DFT results

Measurements on Ca2Au2Pb (P4/mbm) find a = 8.038, c = 3.825 Å (293 K, diffraction). Calculations on Ca₂Au₂Pb intermetallic (No. 127) with DFT-PBEsol yield a unit-cell parameter a of 7.942 Å and a c-axis lattice parameter of 3.844 Å.
Calculations on ordered SrHf₀.₅Ti₀.₅O₃ (No. 87) with DFT-PBEsol yield a unit-cell parameter a of 5.600 Å, a c-axis lattice parameter of 8.042 Å, a density ρ of 6.551 g/cm³, a mean nearest-neighbour (NN) spacing of 2.098 Å and an average bond length from Sr to its 12 closest atoms of 2.822 Å.
Calculations on beta-iron monoboride (001) (d_slab = 4.0 Å) with DFT-PBEsol yield a mean nearest-neighbour (NN) spacing of 1.867 Å, a z_max − z_min of the slab's atomic positions of 2.860 Å and a minimum interatomic distance of 1.678 Å.
Calculations on the point defect Sb(Ge) (4-fold site) in Ge₂SiN₄ (No. 160) (1-in-8 replacement) with DFT-PBEsol yield a unit-cell parameter a of 5.778 Å, a c-axis lattice parameter of 14.13 Å, an average distance from the dopant site to its 4 nearest neighbors of 1.993 Å and a volume change per atom of 3.631 %.